With r2SCAN+rVV10, we obtain for SnGeSeTe (Pm) a volume of 27.9 A^3/atom.
Calculations on tetragonal Al3Zr with AM05 yield a volume of 17.0 A^3/atom. Measurements on it find a volume of 17.28 Å³/atom (diffraction).
Calculations on zinc-blende GaP with GGA-PBEsol yield a volume of 20.1 A^3/atom. Measurements on it find a volume of 20.24 Å³/atom (diffraction).
With MACE-MPA-0 (machine-learned potential), we obtain for rock-salt LaTe (Fm-3m) a volume of 34.1 A^3/atom. Experiment gives it a volume of 33.32 Å³/atom (diffraction).
Calculations on ZnMgO2 (R-3m, No. 166) with GGA-PBEsol yield a volume of 9.5 A^3/atom.
Calculations on TaYC2 (R-3m, No. 166) with LDA yield a volume of 12.6 A^3/atom.
Calculations on VNbN2 (P-6m2, No. 187) with GGA-PBE yield a volume of 9.8 A^3/atom.
Calculations on Tl6NbAsSe8 (P-43m) with PET-OMat-S (machine-learned potential) yield a volume of 32.5 A^3/atom.
With GGA-PBEsol, we obtain for 2H-CuGaO2 (P63/mmc) a volume of 10.9 A^3/atom. Experimentally, CuGaO2 (R-3m) has a volume of 11.32 Å³/atom (diffraction).
With LDA, we obtain for rock-salt LiCl (Fm-3m) a volume of 15.5 A^3/atom. In the lab, it shows a volume of 17.00 Å³/atom (diffraction).
With SevenNet-l3i5+D3(BJ) (machine-learned potential), we obtain for GaAl3N4 (P-43m, No. 215) a volume of 10.7 A^3/atom.
Calculations on Ga2ZrSc (Pmmm, No. 47) with GGA-PBEsol yield a volume of 18.1 A^3/atom.
With GGA-PBEsol, we obtain for AgAu6 (C2/m, No. 12) a volume of 16.9 A^3/atom.
Calculations on In2CuAuO4 (C2/m, No. 12) with GGA-PBEsol yield a volume of 14.0 A^3/atom.
Calculations on Si2GeO6 (C2) with MACE-MPA-0+D3(BJ) (machine-learned potential) yield a volume of 13.0 A^3/atom.
With PET-MAD-S 1.6 (machine-learned potential), we obtain for Mg3F2Br4 (I4/mmm) a volume of 25.4 A^3/atom.
Calculations on TiHfS4 (Pc, No. 7) with PET-OMat-S (machine-learned potential) yield a volume of 18.7 A^3/atom.
With GGA-PBE, we obtain for Al2PAs (Pm, No. 6) a volume of 22.1 A^3/atom.
Calculations on vacancy-ordered double perovskite SnCs2Cl6 (Fm-3m, No. 225) with GGA-PBE yield a volume of 34.5 A^3/atom. In experiments on it, the volume is 30.97 Å³/atom (diffraction).
With r²SCAN, we obtain for L10 PtPd a volume of 15.1 A^3/atom.
With MACE-MPA-0 (machine-learned potential), we obtain for Si2GeC (P-4m2, No. 115) a volume of 14.9 A^3/atom.
With PET-OMat-S (machine-learned potential), we obtain for Ag2Mg (Fd-3m, No. 227) a volume of 19.9 A^3/atom.
Calculations on rock-salt ZrC (Fm-3m) with GGA-PBE yield a volume of 13.1 A^3/atom. Measurements on it find a volume of 12.98 Å³/atom (298 K, diffraction).
With GGA-PBEsol, we obtain for Mn2BaP2 (I4/mmm, No. 139) a volume of 17.7 A^3/atom.